Calculated properties

Calculations on RbVCl3 in P63/mmc (constrained to the CsVCl3 lattice) with MACE-MPA-0 (machine-learned potential) (remark: without LO-TO splitting) yield a highest Γ-point phonon frequency of 248 cm-1.

Calculations on Ru2Si3 in P-3m1 with HSEsol yield an average volume per atom of 13.6 A^3/atom. Experimentally, Ru2Si3 (P-4c2) has a volume of 13.47 Å³/atom (diffraction).

With HSE06 hybrid DFT, we obtain for PtCuAsS2 in Cmc21 (remark: doubtful) a calculated direct band gap of 1.207 eV.

With rigid-ion Morse (force field), we obtain for titanite-type CaGe2O5 in C2/c (-2% uniaxial strain along [010]) a strain energy per atom of 3.329 meV/atom and a uniaxial stress (tension positive) of -4.430 GPa.

With DFT (PBEsol), we obtain for Bi2InSe4Cl in C2/m an avg. distance from Se to its 3 NNs of 2.784 Å.

Calculations on KRb3Sr4Bi4 in I4mm (+1.2% isotropic strain within the (001) plane) with DFT (PBEsol) yield an average volume per atom of 46.5 A^3/atom.

Calculations on Au2Ga2S3Se in C2 (constrained to the Ag2Ga2S3Se lattice) with PET-OMAD-S (machine-learned potential) (remark: without LO-TO splitting) yield a highest Γ-point phonon frequency of 336 cm-1.

Calculations on Ge3Se4O2 in P1 (+2.4% isotropic strain within the (010) plane) with HSE06 hybrid DFT yield a calculated band gap of 2.14 eV.

Calculations on CaTiGa in P4/nmm (constrained to the CaScGa lattice) with DFT (PBEsol) yield an intrinsic resistivity at 300 K of 49.6 micro-ohm cm.

Calculations on zeta′-Au5Sn (uniaxially strained by -0.75% along [0001]) with r2SCAN meta-GGA yield a density of electronic states g(E) within roughly 0.2 eV on either side of the Fermi level of 0.272 states/eV per atom.

Calculations on infinite-layer LaNiO2 with PBEsol+DMFT yield a largest long-lived d-shell local moment in the paramagnetic state of 0.742 μB and a max. instantaneous d moment of 1.082 μB.

With SCAN0, we obtain for InGa2P2As in I-4m2 a calculated band gap of 2.38 eV.

With HSE06 hybrid DFT, we obtain for Ti2Au3 in C2/m (remark: doubtful) an average volume per atom of 17.0 A^3/atom.

Calculations on NiRhF6 in R-3 (-2.4% biaxial strain in the (0001) plane) with sX-LDA yield a calculated band gap of 2.72 eV.

Calculations on Zn4CuGaAs in P4/mmm with r2SCAN+SOC yield an average volume per atom of 15.8 A^3/atom.

Calculations on pyrochlore Lu2V2O7 (under an applied pressure of 12 GPa) with PBEsol+DMFT yield a largest long-lived d-shell local moment in the paramagnetic state of 0.978 μB and a max. instantaneous d moment of 1.527 μB.

Calculations on CrFe2ZnN in P4/mmm with DFT (PBEsol) yield a softest optical mode frequency at q = 0 (negative if unstable) of 152.7 cm-1.

With r2SCAN+D3(BJ), we obtain for TaPtS3Se in P3m1 a mass density of 7.729 g/cm³, a mean nearest-neighbour distance of 2.459 Å, an a of 3.408 Å, a unit-cell edge length c of 11.77 Å and a ⟨d⟩ from the Pt site to its 6 NNs of 2.422 Å.

With PET-MAD-S 1.6 (machine-learned potential), we obtain for rutile SnO2 (+1.5% (100) biaxial strain, out-of-plane dimension fixed) a softest optical mode frequency at q = 0 (negative if unstable) of 131.1 cm-1.

With DFT (PBEsol), we obtain for ordered SrS0.5Te0.5 in P4/mmm (constrained to the Ba2STe lattice) (remark: without LO-TO splitting) a highest Γ-point phonon frequency of 128 cm-1.

Calculations on BaMgS2O8 in R-3 with r2SCAN meta-GGA yield a calculated direct band gap of 7.069 eV.

With HSE06 hybrid DFT, we obtain for wurtzite BP in P63mc (+1% biaxial strain in the (10-10) plane) a calculated band gap of 1.80 eV. Experimentally, unstrained BP (F-43m) has a band gap of 2.0 eV (298 K).

With PET-OMAD-S (machine-learned potential), we obtain for TaNbCu3Al3 in P4mm (remark: without LO-TO splitting) a highest Γ-point phonon frequency of 344 cm-1.

Calculations on Sb2O5 in Fdd2 (-2% isotropic strain within the (001) plane) with r2SCAN meta-GGA yield an average volume per atom of 14.3 A^3/atom. In experiments on unstrained Sb2O5 (C2/c), the volume is 11.37 Å³/atom (diffraction).